DFT results

As measured, LaSn3 (Pm-3m) has a bulk modulus of 51.5 GPa (295 K, from elastic constants of the neutron phonon dispersion). At the r2SCAN level, L12 LaSn<sub>3</sub> in Pm-3m shows a bulk modulus of 59 GPa.